First-principles data

When Ag2CuIn9 (space group C2/m, No. 12) is calculated with PBEsol, the lattice constant a is 16.97 angstrom, the b is 6.548 angstrom, the c-axis length is 4.907 angstrom, the crystallographic density Dx is 8.001 g/cm3, the mean nearest-neighbor separation is 2.850 angstrom and the β (conventional cell) is 92.11 deg. We ran HSE06 on rocksaline MgWN2 ((0001) biaxial strain, ε = -1%) and found that its lattice constant a is 2.871 angstrom, its c-axis length is 10.58 angstrom, its crystallographic density Dx is 10.39 g/cm3, its mean nearest-neighbor separation is 2.112 angstrom, its shortest center-to-vertex distance in the Mg coordination polyhedron is 2.136 angstrom and its longest Mg–neighbour distance in the first coordination sphere is 2.136 angstrom. Experiment gives unstrained MgWN2 (P63/mmc) a = 2.911, c = 10.586 Å (laboratory powder XRD). We ran HSE06 on BaGa2B2O7 (space group Cmcm, No. 63) and found that its lattice constant a is 11.79 angstrom, its b is 8.701 angstrom, its c-axis length is 5.841 angstrom, its crystallographic density Dx is 4.549 g/cm3, its mean nearest-neighbor separation is 1.636 angstrom and its shortest center-to-vertex distance in the Ba coordination polyhedron is 2.735 angstrom. In the lab, BaGa2B2O7 (Cmcm) shows a = 11.743, b = 8.708, c = 5.804 Å (X-ray powder diffraction, on the paper's own axes). When SO2 (space group P21, No. 4) is calculated with r2SCAN+D3(BJ) (remark: doubtful), the lattice constant a is 3.956 angstrom. When TiMoS2Te2 (space group P-6m2, No. 187) ((0001) biaxial strain, ε = +2.25%) is calculated with rev-vdW-DF2, the lattice constant a is 3.513 angstrom, the c-axis length is 12.52 angstrom, the crystallographic density Dx is 5.747 g/cm3, the mean nearest-neighbor separation is 2.611 angstrom, the shortest center-to-vertex distance in the Ti coordination polyhedron is 2.495 angstrom and the longest Ti–neighbour distance in the first coordination sphere is 2.495 angstrom. When MnGaSn (space group I4/mmm) (spins alternating (001) planes) is calculated with PBEsol, the lattice constant a is 4.070 angstrom, the c-axis length is 12.14 angstrom, the crystallographic density Dx is 8.040 g/cm3 and the mean nearest-neighbor separation is 2.610 angstrom. We ran r2SCAN on Ti6IrBi (space group Pm-3) (at 6 GPa) and found that its lattice constant a is 5.069 angstrom, its crystallographic density Dx is 8.779 g/cm3 and its mean nearest-neighbor separation is 2.490 angstrom. When HfGeTe4 (space group Cmc21, No. 36) (1.5 GPa) is calculated with r2SCAN+rVV10, the lattice constant a is 3.967 angstrom, the c-axis length is 10.93 angstrom, the crystallographic density Dx is 7.435 g/cm3, the mean nearest-neighbor separation is 2.722 angstrom and the average Hf-site bond length (8 nearest neighbors) is 2.943 angstrom. In the lab, HfGeTe4 (Cmc21) shows a = 3.979, b = 15.953, c = 10.973 Å (290 K, diffraction, on the paper's own axes). In the lab, HfGeTe4 (orthorhombic, Cmc21) at ambient pressure shows a density of 7.35 g/cm³ (113 K, X-ray density). When Al4InGaP4As2 (space group Cm, No. 8) is calculated with r2SCAN, the lattice constant a is 20.60 angstrom, the b is 3.963 angstrom, the c-axis length is 6.868 angstrom, the crystallographic density Dx is 3.556 g/cm3, the mean nearest-neighbor separation is 2.390 angstrom and the β (conventional cell) is 109.4 deg. We ran r2SCAN+D3(BJ) on C10H8Br2Fe (space group P21, No. 4) and found that its lattice constant a is 6.220 angstrom, its b is 10.00 angstrom, its c-axis length is 7.801 angstrom, its crystallographic density Dx is 2.376 g/cm3, its mean nearest-neighbor separation is 1.233 angstrom and its β (conventional cell) is 98.11 deg. Measurements on C10H8Br2Fe (P21) find a = 6.229, b = 10.024, c = 7.835 Å (single crystal, 100 K, single-crystal X-ray diffraction, on the paper's own axes). We ran r2SCAN+D3(BJ) on C8H12Cl4N4O2V2 (space group P-1, No. 2) (0.5 GPa) and found that its lattice constant a is 6.561 angstrom, its b is 7.568 angstrom, its c-axis length is 8.546 angstrom, its crystallographic density Dx is 1.862 g/cm3, its mean nearest-neighbor separation is 1.325 angstrom and its shortest center-to-vertex distance in the Cl coordination polyhedron is 2.339 angstrom. In experiments on C8H12Cl4N4O2V2 (P-1), a = 7.024, b = 8.139, c = 8.712 Å (single crystal, 120 K, single-crystal X-ray diffraction, on the paper's own axes). We ran PBEsol on Co2NiAl5 (space group R-3m) (at 4.5 GPa) and found that its lattice constant a is 2.674 angstrom, its c-axis length is 50.62 angstrom, its crystallographic density Dx is 4.949 g/cm3, its mean nearest-neighbor separation is 2.518 angstrom, its shortest center-to-vertex distance in the Co coordination polyhedron is 2.419 angstrom and its longest Co–neighbour distance in the first coordination sphere is 2.674 angstrom. We ran r2SCAN on SnZnGe2O6 (space group R3, No. 146) (R3 ordered phase, 58% dissimilar pairs) and found that its lattice constant a is 5.323 angstrom, its c-axis length is 13.57 angstrom, its crystallographic density Dx is 6.365 g/cm3 and its mean nearest-neighbor separation is 1.962 angstrom. When Ca2H3Br (space group P-3m1, No. 164) is calculated with HSE06, the lattice constant a is 3.906 angstrom, the c-axis length is 6.880 angstrom, the crystallographic density Dx is 2.979 g/cm3, the mean nearest-neighbor separation is 2.447 angstrom, the shortest center-to-vertex distance in the H coordination polyhedron is 2.268 angstrom and the longest H–neighbour distance in the first coordination sphere is 2.589 angstrom. Experimentally, it has a = 3.914, c = 6.97 Å (cell quoted from ICSD entry 420928). We ran PBEsol on LuScSe2 (space group P-3m1, No. 164) and found that its lattice constant a is 3.798 angstrom, its c-axis length is 26.37 angstrom, its crystallographic density Dx is 7.618 g/cm3 and its mean nearest-neighbor separation is 2.709 angstrom. We ran r2SCAN on Nb2Mo2AgCu3 (space group P4mm, No. 99) ((001) biaxial strain, ε = +1.6%) and found that its lattice constant a is 3.323 angstrom, its c-axis length is 11.26 angstrom, its crystallographic density Dx is 9.033 g/cm3, its mean nearest-neighbor separation is 2.657 angstrom, its shortest center-to-vertex distance in the Mo coordination polyhedron is 2.602 angstrom and its longest Mo–neighbour distance in the first coordination sphere is 3.323 angstrom. When TiPdSi2 (space group P4/mmm, No. 123) ((001) biaxial strain, ε = +1%) is calculated with r2SCAN, the lattice constant a is 4.020 angstrom, the c-axis length is 3.509 angstrom, the crystallographic density Dx is 6.163 g/cm3, the mean nearest-neighbor separation is 2.668 angstrom, the shortest center-to-vertex distance in the Ti coordination polyhedron is 2.668 angstrom and the longest Ti–neighbour distance in the first coordination sphere is 2.842 angstrom. We ran r2SCAN on GeSi10C5 (space group P3m1, No. 156) and found that its lattice constant a is 3.416 angstrom, its c-axis length is 23.02 angstrom, its crystallographic density Dx is 2.951 g/cm3, its mean nearest-neighbor separation is 1.994 angstrom, its shortest center-to-vertex distance in the Ge coordination polyhedron is 2.082 angstrom and its longest Ge–neighbour distance in the first coordination sphere is 2.082 angstrom. When Pu2Rh2In (space group P4/mbm, No. 127) is calculated with PBEsol, the lattice constant a is 7.415 angstrom, the c-axis length is 3.667 angstrom, the crystallographic density Dx is 13.32 g/cm3, the mean nearest-neighbor separation is 2.780 angstrom, the shortest center-to-vertex distance in the Pu coordination polyhedron is 2.758 angstrom and the longest Pu–neighbour distance in the first coordination sphere is 2.909 angstrom. When NiCr2S4 (space group C2/m, No. 12) is calculated with PBEsol, the lattice constant a is 11.85 angstrom, the b is 3.330 angstrom, the c-axis length is 5.754 angstrom, the crystallographic density Dx is 4.766 g/cm3, the mean nearest-neighbor separation is 2.305 angstrom and the β (conventional cell) is 116.7 deg. Experimentally, it has b = 3.405 Å (1.8 K, powder neutron diffraction, on the paper's own axes). We ran r2SCAN on Sr3Sn2GeF18 (space group R32) and found that its lattice constant a is 9.291 angstrom, its c-axis length is 15.64 angstrom, its crystallographic density Dx is 3.899 g/cm3 and its mean nearest-neighbor separation is 1.982 angstrom. We ran r2SCAN on RhCo6Pt (space group P-6m2, No. 187) and found that its lattice constant a is 5.169 angstrom, its c-axis length is 4.088 angstrom, its crystallographic density Dx is 11.44 g/cm3 and its mean nearest-neighbor separation is 2.488 angstrom. When YWO4 (space group I41/a, No. 88) (6 GPa) is calculated with r2SCAN, the lattice constant a is 5.167 angstrom, the c-axis length is 10.74 angstrom, the crystallographic density Dx is 7.801 g/cm3, the mean nearest-neighbor separation is 1.929 angstrom, the shortest center-to-vertex distance in the W coordination polyhedron is 1.860 angstrom and the longest W–neighbour distance in the first coordination sphere is 1.860 angstrom. We ran PBEsol on Cs2PbCrCl6 (space group Fm-3m) (spins ferromagnetic) and found that its lattice constant a is 10.52 angstrom, its crystallographic density Dx is 4.206 g/cm3 and its mean nearest-neighbor separation is 2.732 angstrom. We ran HSE06+D3 on Sb2STe2 (space group P2/m, No. 10) (-2% strain applied along the [010] axis) and found that its lattice constant a is 7.147 angstrom, its b is 4.043 angstrom, its c-axis length is 10.46 angstrom, its crystallographic density Dx is 5.952 g/cm3, its mean nearest-neighbor separation is 2.792 angstrom and its shortest center-to-vertex distance in the Sb coordination polyhedron is 2.629 angstrom. When SbBSe (space group R-3m, No. 166) ((0001) biaxial strain, ε = +3%) is calculated with r2SCAN+rVV10, the lattice constant a is 3.583 angstrom, the c-axis length is 32.31 angstrom, the crystallographic density Dx is 5.867 g/cm3, the mean nearest-neighbor separation is 2.508 angstrom, the shortest center-to-vertex distance in the Se coordination polyhedron is 2.725 angstrom and the longest Se–neighbour distance in the first coordination sphere is 2.725 angstrom. We ran PBEsol on PuCoC2 (space group Amm2, No. 38) ((001) biaxial strain, ε = +2.25%) and found that its lattice constant a is 3.638 angstrom, its b is 4.589 angstrom, its c-axis length is 5.750 angstrom, its crystallographic density Dx is 11.31 g/cm3, its mean nearest-neighbor separation is 1.838 angstrom and its shortest center-to-vertex distance in the Pu coordination polyhedron is 2.610 angstrom. When Ti2Cr2C3 (space group C2/m, No. 12) is calculated with r2SCAN, the lattice constant a is 10.12 angstrom, the b is 2.979 angstrom, the c-axis length is 5.095 angstrom, the crystallographic density Dx is 5.351 g/cm3, the mean nearest-neighbor separation is 1.994 angstrom and the β (conventional cell) is 107.8 deg. We ran r2SCAN on Ca2Fe2Pb2C (space group C2/m, No. 12) ((001) biaxial strain, ε = -4.5%) and found that its lattice constant a is 10.86 angstrom, its b is 4.032 angstrom, its c-axis length is 7.461 angstrom, its crystallographic density Dx is 7.544 g/cm3, its mean nearest-neighbor separation is 2.246 angstrom and its shortest center-to-vertex distance in the C coordination polyhedron is 1.745 angstrom. We ran r2SCAN on AuCuZn2 (space group Pmmn) and found that its lattice constant a is 4.408 angstrom, its b is 5.582 angstrom, its c-axis length is 4.582 angstrom, its crystallographic density Dx is 11.53 g/cm3, its mean nearest-neighbor separation is 2.665 angstrom and its shortest center-to-vertex distance in the Zn coordination polyhedron is 2.664 angstrom. When MgNi5 (space group P-62m, No. 189) is calculated with PBEsol, the lattice constant a is 4.407 angstrom, the c-axis length is 4.043 angstrom, the crystallographic density Dx is 7.760 g/cm3 and the mean nearest-neighbor separation is 2.452 angstrom. When monoclinic Cu2SiS3 is calculated with r2SCAN, the lattice constant a is 6.305 angstrom, the b is 11.10 angstrom, the c-axis length is 6.286 angstrom, the crystallographic density Dx is 3.997 g/cm3, the mean nearest-neighbor separation is 2.174 angstrom and the β (conventional cell) is 108.3 deg. Experiment gives it a = 5.29, c = 10.156 Å (low-temperature form, 298 K, on the paper's own axes) and a density of 3.63 g/cm³ (low-temperature).